Computed values

1. BaPbCdO2Cl2 (Cm): SevenNet-l3i5 (machine-learned potential) lowest optical phonon at the zone centre (negative if imaginary) 47.26 cm⁻¹
2. magnesium metasilicate (R32): LDA lowest optical phonon at the zone centre (negative if imaginary) 230.6 cm⁻¹
3. SnSeTe (P63mc): r2SCAN+rVV10 lowest optical phonon at the zone centre (negative if imaginary) 19.49 cm⁻¹
4. wurtzite AlN (P63mc): r²SCAN lowest optical phonon at the zone centre (negative if imaginary) 249.8 cm⁻¹, mean lattice thermal conductivity at 300 K 342.9 W/(m K), lattice thermal conductivity across the c axis at 300 K 355.8 W/(m K), lattice thermal conductivity along the c axis at 300 K 317.2 W/(m K), mean lattice thermal conductivity at 300 K with a single isotope of each element 343.3 W/(m K); vs measured: thermal conductivity 2.85 W/(cm K), or 285 W/(m K) (wurtzite, 300 K, highest measured value), thermal conductivity 180 W/(m K) (wurtzite, ceramic), thermal conductivity 285 W/(m K) (295 K)